DFT results

Q: What does r2SCAN meta-GGA give for Ge3Si3C2 (Pmm2) (at 6 GPa)?
A: The largest Si–ligand distance in the first coordination shell is 2.288 angstrom and the ΔV/V0 is -4.375 %.

Task: estimate the HSE06 hybrid DFT result for beta-CsSiH3.
Answer: calculated energy gap 2.80 eV

Task: estimate the TM result for TlLiC (F-43m).
Answer: volume per atom 14.0 A^3/atom

Task: estimate the PET-OMAD-S (machine-learned potential) result for ordered Ge0.5Si2.5N4 (F-43m) (4 GPa).
Answer: κl,avg (300 K) 89.01 W/m-K and lattice thermal conductivity (κxx + κyy + κzz)/3 at 300 K with one isotope per element 96.38 W/m-K

Task: estimate the PET-OMat-S (machine-learned potential) result for BeGeN2 (I-42d).
Answer: elastic modulus C44 183.8 GPa, νH 0.207, longitudinal wave speed cL in a polycrystal 8.803 km/s, S-wave velocity of the polycrystalline material 5.353 km/s and Debye temperature ΘD from the average sound velocity 833.7 K

Task: estimate the r2SCAN+SOC result for NbTaC (Fmmm).
Answer: electronic DOS in a window of about ±0.2 eV centered on the Fermi energy 0.435 states/eV per atom

Q: What does r2SCAN+SOC give for Al3Ga2PAs4 (Imm2)?
A: The volume per atom is 22.3 A^3/atom.

Task: estimate the HSE06+D3 result for gamma-GaSe (+2.4% strain along the [1-100] axis, no transverse cell relaxation).
Answer: mean distance to the closest neighbouring atom 2.458 angstrom, shortest Ga–neighbor distance in the first coordination shell 2.451 angstrom and largest Ga–ligand distance in the first coordination shell 2.482 angstrom

Q: What does r2SCAN meta-GGA give for Al3In3As5Sb (Cm)?
A: The lattice parameter along the a axis is 13.93 angstrom, the length of lattice vector b is 4.223 angstrom, the lattice parameter c is 11.96 angstrom, the volumetric mass density is 4.806 g cm⁻³, the mean distance to the closest neighbouring atom is 2.532 angstrom and the lattice angle β of the conventional cell is 115.2 degrees.

Task: estimate the r2SCAN meta-GGA result for Zn3S2Te (P63mc).
Answer: lattice parameter along the a axis 3.984 angstrom, lattice parameter c 19.57 angstrom, volumetric mass density 4.789 g cm⁻³ and mean distance to the closest neighbouring atom 2.377 angstrom

Q: What does DFT (PBEsol) give for NaK2I3 (Immm)?
A: The ΔEf is -1.55 eV/atom.

Task: estimate the HSE06 hybrid DFT result for CoKO2 (P4/nmm) ((001)-plane biaxial strain: +2%) (remark: not the ground state).
Answer: strain component in the direction normal to (001) -1.588 %

Task: estimate the rMS-RPBEl result for Al2BP2As (P3m1) (-0.5% biaxial strain in the (10-10) plane).
Answer: energy difference ΔE with respect to the unstrained lattice 0.638 meV/atom and average in-plane stress (σxx + σyy)/2 (tensile > 0) -1.070 GPa

Task: estimate the OFR2 result for MgZrSc2 (Pmm2).
Answer: volume per atom 23.1 A^3/atom

Q: What does r2SCAN meta-GGA give for ordered Ga0.2Al0.8P0.4As0.6 (I-4m2) (+1.5% strain along the [110] axis, no transverse cell relaxation)?
A: The lowest ω_opt(Γ) (< 0 if imaginary) is 78.64 cm⁻¹, the average high-frequency dielectric constant is 8.341 and the n_avg (long-wavelength limit, mean over directions) is 2.888.

Q: What does mBEEF give for ordered W0.5Mo0.5O3 (R3m) (uniaxially strained by +1% along [0001])?
A: The volume per atom is 14.2 A^3/atom.

Task: estimate the PBEsol+D3(BJ) result for ordered Mg0.25Hg0.5Zn0.25O (Cm).
Answer: calculated energy gap 0.00 eV

Experimentally, Ga4Na (I4/mmm) has a volume of 19.96 Å³/atom (diffraction).
Task: estimate the r2SCAN meta-GGA result for Ga4Na (I4/mmm).
Answer: volume per atom 19.6 A^3/atom

Task: estimate the MS-B86bl result for ordered Mg0.5Zn0.5O (Pmmn) (remark: doubtful: it includes the strain energy of another functional's geometry).
Answer: ΔEf -1.89 eV/atom

Experiment gives ZrB2 (P6/mmm) a volume of 10.18 Å³/atom (diffraction).
Task: estimate the MACE-MPA-0 (machine-learned potential) result for AlB2-type ZrB2 (P6/mmm).
Answer: volume per atom 10.4 A^3/atom

Q: What does GW (G₀W₀@HSE06) give for ordered Sc0.25Al0.75N (Amm2)?
A: The calculated energy gap is 4.56 eV.

Q: What does r2SCAN meta-GGA give for ordered CdSnS1.5Se0.5 (R3m)?
A: The ΔEf is -0.56 eV/atom.

When NbTe2 (C2/m) is measured, the volume is 26.20 Å³/atom (diffraction).
Q: What does r2SCAN+rVV10 give for 1T-NbTe2?
A: The volume per atom is 27.1 A^3/atom.

Q: What does rigid-ion Morse (force field) give for Al2MgGeO6 (R3)?
A: The isotropic shear modulus μ (Hill approximation) is 110.1 GPa, the E_Hill is 284.8 GPa, the elastic modulus C11 is 413.6 GPa, the elastic modulus C12 is 169.3 GPa, the elastic modulus C13 is 120.7 GPa and the elastic modulus C33 is 415.7 GPa.